Simulation summary

We ran r2SCAN on trigonal MgGeN2 (space group #156) and found that its calculated band gap is 0.65 eV. Experiment gives MgGeN2 (Pna21) a band gap of 4.28 eV (film, optical transmittance). When NiAs-type CrSb (ferromagnetic) is calculated with LDA, the net magnetization is 1.25 Bohr magnetons per atom.